Calculations on CeBiTe in P4/nmm (-1.5% biaxial strain in the (100) plane) with MACE-MPA-0 (machine-learned potential) yield an average volume per atom of 31.1 Å³/atom.
With HSEsol, we obtain for Sc₃Ni₂Hg in P4/mmm an average volume per atom of 17.1 Å³/atom.
With PET-MAD-S 1.6 (machine-learned potential), we obtain for ordered Mg₂Cd₀.₅Hg₀.₅CuSe₄ in Pm an average volume per atom of 25.4 Å³/atom.
Calculations on Pb₂BeSSe₂ in I4mm with r2SCAN meta-GGA yield an average volume per atom of 25.0 Å³/atom.
Calculations on HfTaNbWC4 in Cm (-0.5% uniaxial strain along [001]) with DFT (PBEsol) yield an average volume per atom of 11.0 Å³/atom.
With AM05, we obtain for CaIn2PbCl6 in R3 an average volume per atom of 32.1 Å³/atom.
With PET-OMat-S (machine-learned potential), we obtain for TiV₂NiSi₂ in R3̄m (-1.5% biaxial strain in the (0001) plane) an average volume per atom of 15.4 Å³/atom.
Calculations on Sc₅In₃ in P4/mmm with MACE-MPA-0 (machine-learned potential) yield an average volume per atom of 23.5 Å³/atom.
Calculations on NiPt in P2/m (+3% uniaxial strain along [001]) with DFT (PBEsol) yield an average volume per atom of 13.0 Å³/atom.
With MS0, we obtain for Si in Ia3̄ (+2.4% uniaxial strain along [001]) an average volume per atom of 18.5 Å³/atom. In experiments on unstrained Si (Ia-3), the volume is 18.26 Å³/atom (diffraction).
With DFT (PBEsol), we obtain for Pd₅SnGa in P4/mmm an average volume per atom of 15.9 Å³/atom.
Calculations on FeNiB₂ in Imma with DFT (PBEsol) yield an average volume per atom of 7.8 Å³/atom.
With DFT (PBEsol), we obtain for PdNi₆Au₃Sn₂ in P3̄m1 an average volume per atom of 13.8 Å³/atom.
With SCAN, we obtain for antifluorite Mg2Ge in Fm-3m (+2% uniaxial strain along [001]) an average volume per atom of 21.7 Å³/atom.
With GAM, we obtain for ordered Sn₀.₅Ge₀.₅S₀.₂₅Se₀.₇₅ in I4/mmm (at 2 GPa) an average volume per atom of 25.8 Å³/atom.
Calculations on LaY5Sc2O12 in P1 (at 6 GPa) with DFT (PBEsol) yield an average volume per atom of 13.7 Å³/atom.
With AM05, we obtain for K2NiF4-type Sr₂RuO₄ (at 5 GPa) an average volume per atom of 13.1 Å³/atom. Experimentally, Sr2RuO4 (I4/mmm) at ambient pressure has a volume of 13.64 Å³/atom (diffraction).
With DFT (PBEsol), we obtain for ordered Cd₀.₅Hg₀.₂₅Zn₀.₂₅Se in Ima2 an average volume per atom of 26.9 Å³/atom.
With optB86b-vdW, we obtain for Cd3SnS2Se2 in Pmm2 an average volume per atom of 22.6 Å³/atom.
Calculations on NbPd₂ in Immm (at 3 GPa) with DFT (PBEsol) yield an average volume per atom of 15.1 Å³/atom.
Calculations on Ba₃FeSn₂O₉ in P3̄m1 (-1.6% uniaxial strain along [11-20]) with PET-OMat-S (machine-learned potential) yield an average volume per atom of 14.2 Å³/atom.
Calculations on Cu₂SiSe₃ in Cc (+2.25% biaxial strain in the (010) plane) with DFT (PBEsol) yield an average volume per atom of 21.0 Å³/atom.
Calculations on InMnRh₂ in P4/mmm with PET-OMat-S (machine-learned potential) yield an average volume per atom of 15.5 Å³/atom.
With r2SCAN+rVV10, we obtain for SnSb2Te4 in R-3m (at 1.5 GPa) an average volume per atom of 31.4 Å³/atom. In the lab, SnSb2Te4 (R-3m) at ambient pressure shows a volume of 31.94 Å³/atom (diffraction).